WSiC<sub>2</sub> [P6<sub>3</sub>mc, hexagonal] (-3% biaxial strain in (0001), no Poisson relaxation) was studied in r2SCAN, where its DOS within ~0.2 eV of E<sub>F</sub> equals 0.408 states/eV per atom. Nb4BCTe2 [P-3m1] was studied in SevenNet-0 (machine-learned potential), where its softest optical mode frequency at q = 0 (negative if unstable) equals -238.0 cm-1. SrCu<sub>2</sub>N<sub>2</sub> [P2/m, monoclinic] (+1.5% biaxial strain in (010), no Poisson relaxation) was studied in r2SCAN+D3(BJ), where its DOS within ~0.2 eV of E<sub>F</sub> equals 0.616 states/eV per atom. Within PBE, wurtzite cadmium telluride [P6<sub>3</sub>mc, hexagonal] (remark: doubtful) is found to have an ε<sub>∞</sub> (isotropic average) of 9.046 and a direction-averaged n(0) of 3.008. Experimentally, CdTe (F-43m) has a refractive index of 2.7 (mid-IR optics). Experimentally, CdTe (zincblende, F-43m) has an electronic permittivity of 7.2 (300 K). Within PBEsol, B1 vanadium carbide (at a pressure of 20 GPa) is found to have a volume of 8.3 Å3/atom. Experiment gives VC (Fm-3m) at ambient pressure a volume of 9.14 Å³/atom (diffraction). K<sub>2</sub>MgGeO<sub>4</sub> [F-43m, cubic] (keeping the K<sub>2</sub>MgSnO<sub>4</sub> lattice) was studied in HSE06@PBE, where its calculated E<sub>g</sub> equals 3.46 eV. Within r2SCAN, berlinite (AlPO4) [P3121] (-2.4% biaxial strain in the (11-20) plane, other dimensions held) (remark: doubtful) is found to have a mean distance to the closest neighbouring atom of 1.558 angstrom. Rb2Mn3SnO9 [P63/m] was studied in PBE+U, where its magnetic moment per atom equals 0.60 Bohr magnetons per atom.